Simulation summary

La2AgC [R-3m], on the lattice of Y2AgC / r²SCAN / (ρλ)_ab: 12.67 10⁻¹⁶ Ω m² / bulk resistivity × MFP, c direction: 47.77 10⁻¹⁶ Ω m²
PtIn2 [Fm-3m], -1.2% biaxial strain in the (111) plane / r²SCAN / V/N: 21.7 Å³/atom [experimental value: unstrained PtIn2 (Fm-3m): volume = 21.48 Å³/atom (diffraction)]
In5Ir4Mg3 [P-43m] / OFR2 / V/N: 20.4 Å³/atom
Mo2Ru4SiTi5 [I4/mmm] / GGA-PBEsol / v_L (polycrystal): 6.464 km/s / polycrystalline transverse sound velocity: 3.378 km/s / Debye characteristic temperature from elastic data: 464.9 K